First-principles data

formula  space group  system  functional  remark  result  observed
W2CoB2  Immm  -1% uniaxial strain along [100]  GGA-PBEsol  -  a-axis length 3.132 angstrom; lattice constant b 4.542 angstrom; c lattice constant 7.071 angstrom; D_calc 14.80 g/cm^3; mean nearest-neighbor separation 2.088 angstrom; d_min(B–first shell) 1.877 angstrom  W2CoB2 (Immm): a = 3.177 Å (quoted experimental cell, on the paper's own axes)
Cu3Au-type PdAu₃  -  -3% uniaxial strain along [001]  WC  doubtful  density of electronic states g(E) within roughly 0.2 eV on either side of the Fermi level 0.320 states/eV per atom  -
Mg₃Cd₃S₅Se  P3m1  -  GGA-PBE  -  ΔHf -1.0 eV atom⁻¹  -
AgZn  P4/mmm  started as P4/mmm  rSCAN  doubtful: it includes the strain energy of another functional's geometry  ΔHf 0.0 eV atom⁻¹  AgZn (Pm-3m): formation enthalpy -13 kJ/mol
MgAg₂SiTe₄  Ama2  -  PBEsol+D3(BJ)  doubtful  density of electronic states g(E) within roughly 0.4 eV on either side of the Fermi level 0.318 states/eV per atom  -
CaPbHf₂O₆  P4/mmm  -  r²SCAN  -  ΔHf -3.1 eV atom⁻¹  -
In₂GaP₂As  P3m1  -  GGA-PBE  -  average volume per atom 26 Å^3/atom  -
tetragonal HfO₂  -  -1.2% biaxial strain in the (001) plane  HSE06@PBE  -  calculated Eg 6.3 eV  HfO2 (phase not stated): band gap 6.0 eV (gate dielectric)
Cs₂NiF₄  I4/mmm  -  PBE+U  -  largest local spin magnetic moment μ_spin 1.830 μ_B  -
ZrO₂  Pnma  -  PET-OMAD-S (machine-learned potential)  -  Hill shear modulus 23.31 GPa; Young's modulus E in the Hill approximation 65.52 GPa; isotropic Poisson ratio (VRH) 0.406; longitudinal sound velocity vl (polycrystalline) 6.709 km/s; isotropic aggregate VS 2.673 km/s; Debye temperature ΘD from the average sound velocity 327.3 K  ZrO2 (monoclinic, P21/c): shear modulus 97 GPa (polycrystal, extrapolated to zero porosity); ZrO2 (phase not stated): Young's modulus 205 GPa (298 K, typical structural ceramic), Poisson's ratio 0.31 (engineering ceramic), longitudinal speed of sound 7020 m/s (ceramic, sample density 5.70 g/cm3), transverse speed of sound 3660 m/s (ceramic, sample density 5.70 g/cm3)
PdPtGeSi  P4mm  -  SevenNet-l3i5 (machine-learned potential)  doubtful: it relaxed to a cell whose proportions differ from the given one's by over 8%  frequency of the lowest Γ-point optical mode (negative values denote imaginary frequencies) 61.02 1/cm  -
CdO  P4/nmm  -  r2SCAN+rVV10  without LO-TO splitting  highest Γ-point phonon frequency 463 1/cm  CdO (rocksalt, Fm-3m): highest zone-centre phonon 262 cm⁻¹ (infrared measurements)
MoTi₂VO₈  Cmm2  -  PET-OMat-S (machine-learned potential)  without LO-TO splitting  highest Γ-point phonon frequency 838 1/cm  -
TiNbO₄  P4̄m2  at 3 GPa  GGA-PBEsol  -  density of electronic states g(E) within roughly 0.2 eV on either side of the Fermi level 0.707 states/eV per atom; DOS spin polarization near EF 84.03 %; largest local spin magnetic moment μ_spin 0.349 μ_B  -
MoNiP  P6̄2m  -  GGA-PBEsol  -  density of electronic states g(E) within roughly 0.2 eV on either side of the Fermi level 0.711 states/eV per atom  -
Co₂Pt₂PdNi  C2/m  -  GGA-PBE  -  density of electronic states g(E) within roughly 0.2 eV on either side of the Fermi level 1.095 states/eV per atom; DOS spin polarization near EF -59.91 %; largest local spin magnetic moment μ_spin 1.938 μ_B  -
InGaSb₂  P3m1  -3% uniaxial strain along [0001]  GGA-PBEsol  -  average volume per atom 31 Å^3/atom  -
LiCH₃Se₃  Pna2₁  -  PBE+D3(BJ)  -  effective mass of electrons 4.29 m_0  -
Au₃Cu₂Ag₃  P4̄m2  +3% biaxial strain in the (001) plane  GGA-PBE  -  calculated Eg 0.0 eV  -
TiGa₂AlP₄  Pm  -  r²SCAN  -  density of electronic states g(E) within roughly 0.2 eV on either side of the Fermi level 0.363 states/eV per atom; DOS spin polarization near EF 83.26 %; largest local spin magnetic moment μ_spin 0.761 μ_B  -
CaZnFe₄O₈  R3m  -4.5% uniaxial strain along [1-100]  SevenNet-0 (machine-learned potential)  -  average volume per atom 12 Å^3/atom  -
BiTe  Fm3̄m  -  MACE-MPA-0 (machine-learned potential)  without LO-TO splitting  highest Γ-point phonon frequency 59 1/cm  BiTe (P-3m1): highest zone-centre phonon 128 cm⁻¹ (film, Raman at room temperature)
CdI2-type HfSe₂  -  +0.75% biaxial strain in the (0001) plane  r2SCAN+rVV10  -  calculated Eg 0.8 eV  unstrained HfSe2 (P-3m1): band gap 1.24 eV (300 K, transmittance and thermoreflectance)
Cs₂PtC₂  P3̄m1  +3% uniaxial strain along [0001]  GGA-PBEsol  -  frequency of the lowest Γ-point optical mode (negative values denote imaginary frequencies) 28.19 1/cm; mean clamped-ion dielectric constant 6.161; n∞ (orientational average) 2.482  -
Pt  Fm3̄m  -  optB86b-vdW  -  second-order elastic constant C44 73.05 GPa; isotropic Poisson ratio (VRH) 0.394; longitudinal sound velocity vl (polycrystalline) 4.080 km/s; isotropic aggregate VS 1.709 km/s; Debye temperature ΘD from the average sound velocity 231.4 K  C44 76.5 GPa (fcc), Poisson's ratio 0.39 (298 K), longitudinal speed of sound 4.08 km/s (polycrystal), transverse speed of sound 1730 m/s (293 K), Debye temperature 230 K (fcc)
MnCl2  C2/m  -  DFT-LDA  -  calculated Eg 1.4 eV  -
Al5P4As  I-4  -  HSE06@PBE  -  calculated Eg 2.2 eV  -
BaCa3O4  C2/m  -  GGA-PBE  -  average volume per atom 16 Å^3/atom  -
Fe₃Pt₃PdNi₅  Pm  +0.5% uniaxial strain along [100]  PET-OMat-S (machine-learned potential)  -  strain energy per atom 0.211 meV atom⁻¹; axial stress under uniaxial loading (tensile positive) 1.048 GPa  -
Y₂C₂IBr  -  2D sheet  GGA-PBE  -  ΔHf -1.1 eV atom⁻¹  -
MoSSe  P6̄m2  at 1 GPa  DFT-LDA  without LO-TO splitting  highest Γ-point phonon frequency 466 1/cm  MoSSe (P3m1): highest zone-centre phonon 442 cm⁻¹ (film, 1 layer, 10 K, Raman)
In₂GaAs₃  Cc  -  PBEsol+D3(BJ)  -  energy relative to the Imm2 ordering -2.592 meV atom⁻¹  -